{"formula": "monoclinic Pb3Sn2HgS6", "sg": "C2/m", "xc": "hybrid DFT (HSE06)", "remark": "doubtful", "electron effective mass [electron masses]": 0.20}
{"formula": "orthorhombic HfCrNi6", "sg": "Pmm2", "xc": "PET-OMat-S (machine-learned potential)", "shear modulus (Hill average) [GPa]": 79.50, "Young's modulus (Hill average) [GPa]": 208.2, "highest zone-centre vibration of the computed cell [cm⁻¹]": 281.1, "Poisson's ratio (Hill average)": 0.310, "longitudinal speed of sound in a polycrystal [km/s]": 5.326, "transverse speed of sound in a polycrystal [km/s]": 2.797}
{"formula": "ZrIr6Al", "sg": "P4/mmm", "case": "-2% uniaxial strain along [001]", "xc": "PET-MAD-S 1.6 (machine-learned potential)", "energy relative to the unstrained cell [meV/atom]": 4.866, "uniaxial stress, positive in tension [GPa]": -5.275}
{"formula": "SiO2", "sg": "P1", "xc": "DFT (r2SCAN)", "calculated smallest direct gap [eV]": 6.519, "experiment": "SiO2 (P42/mnm): optical gap = 8.75 eV (single crystal, 290 K, optical absorption threshold)"}
{"formula": "WIrNi4", "sg": "F-43m", "xc": "MACE-MPA-0 (machine-learned potential)", "longitudinal speed of sound in a polycrystal [km/s]": 6.027, "transverse speed of sound in a polycrystal [km/s]": 3.183, "elastic Debye temperature [K]": 462.5}
{"formula": "tetragonal Ag2CuNTe4", "sg": "P-42c", "xc": "DFT (PBEsol)", "formation energy [eV per atom]": 0.33}
{"formula": "monoclinic Pd3Co4Ru", "sg": "Cm", "xc": "DFT (PBEsol)", "magnetic moment [μB per atom]": 1.03}
{"formula": "orthorhombic C14H8Se2", "sg": "Pbca", "case": "under 1 GPa pressure", "xc": "r2SCAN+D3(BJ)", "electron effective mass [electron masses]": 2.02}
{"formula": "orthorhombic PtRhNiAl3", "sg": "Cmmm", "xc": "hybrid DFT (HSE06)", "remark": "doubtful: it includes the strain energy of another functional's geometry", "energy relative to the I4/mmm order [meV/atom]": 5.983}
{"formula": "trigonal PbMg2S3", "sg": "P3m1", "xc": "DFT (r2SCAN)", "calculated band gap [eV]": 1.72}
{"formula": "trigonal MnS2", "sg": "P-3m1", "case": "under biaxial strain of +1.2% in the (0001) plane", "xc": "rev-vdW-DF2", "density of states within about 0.2 eV of the Fermi level [states/eV per atom]": 0.468, "mean Fermi velocity [10⁵ m/s]": 2.426, "spin polarisation near the Fermi level [%]": -44.86, "largest spin moment on one atom [μB]": 2.787, "magnetocrystalline anisotropy (positive for an easy axis) [meV/atom]": -0.038, "magnetocrystalline anisotropy per volume (positive for an easy axis) [MJ/m³]": -0.356, "experiment": "unstrained MnS2 (pyrite, Pa-3): ordered moment = 5 μB (for Mn)"}
{"formula": "rhombohedral CaS2C2O6H6", "sg": "R-3", "xc": "rev-vdW-DF2", "density [g/cm³]": 1.649, "mean distance to the nearest neighbour [Å]": 1.345, "lattice constant a [Å]": 5.406, "lattice constant c [Å]": 27.47, "mean distance from the H site to its first shell of neighbours [Å]": 1.097}